Calculated properties

With PET-OMAD-S (machine-learned potential), we obtain for GaB3AsBi3 (Cm, No. 8) a volume per atom of 20.7 Å^3/atom.

With HSE06, we obtain for Ca2PbS3 (P-3m1, No. 164) a volume per atom of 24.4 Å^3/atom.

With PBEsol, we obtain for Li2GaBS4 (I-4, No. 82) a volume per atom of 17.1 Å^3/atom.

With r2SCAN+D3(BJ), we obtain for La3CuSiSe7 (P6_3, No. 173) a volume per atom of 25.2 Å^3/atom.

With LDA, we obtain for TiPt2Ni (I-4m2, No. 119) a volume per atom of 13.5 Å^3/atom.

Calculations on Ba2Mg3Si (R-3m, No. 166) with r2SCAN yield a volume per atom of 29.6 Å^3/atom.

Calculations on ordered GeS0.4Se1.2Te0.4 (P3m1, No. 156) with rVV10 yield a volume per atom of 24.2 Å^3/atom.

Calculations on ordered HgS0.6Te0.4 (Imm2, No. 44) with Stillinger-Weber (force field) yield a volume per atom of 28.2 Å^3/atom.

With r2SCAN, we obtain for Ba2CaGeTe4 (P2/m, No. 10) a volume per atom of 36.6 Å^3/atom.

With HSE12s, we obtain for Zn5S4Te (P3m1) (-1% uniaxial strain along [1-100]) a volume per atom of 21.6 Å^3/atom.

Calculations on Ti4Ru (R-3m, No. 166) with r2SCAN yield a volume per atom of 15.9 Å^3/atom.

Calculations on CO2 (Pnma, No. 62) with rVV10 yield a volume per atom of 14.0 Å^3/atom. Experiment gives CO2 (Pa-3) a volume of 14.82 Å³/atom (150 K, diffraction).

With r2SCAN, we obtain for Ca3Mg3Zn2 (P-62m) a volume per atom of 27.0 Å^3/atom.

Calculations on rhombohedral BaTiO3 (R3m, No. 160) with rigid-ion Morse (force field) (remark: doubtful) yield a volume per atom of 12.8 Å^3/atom. Measurements on BaTiO3 (R3m) find a volume of 12.84 Å³/atom (diffraction).

Calculations on ordered Sn0.4Ge0.6Se0.4Te0.2S0.4 (Cm, No. 8) with PET-OMat-S (machine-learned potential) yield a volume per atom of 25.7 Å^3/atom.

Calculations on Rb2CaZnF6 (Fm-3m, No. 225) with PBEsol+D3 yield a volume per atom of 15.4 Å^3/atom.